Computed values

Compound; Symmetry; Theory; Cell volume per atom [Å^3/atom]; experimental value
hcp silver; -; SCC-DFTB (tight binding); 19.3; volume = 17.81 Å³/atom (diffraction)
AlOCl (aluminum oxychloride); No. 59; PBE+D3; 15.1; volume = 16.71 Å³/atom (diffraction)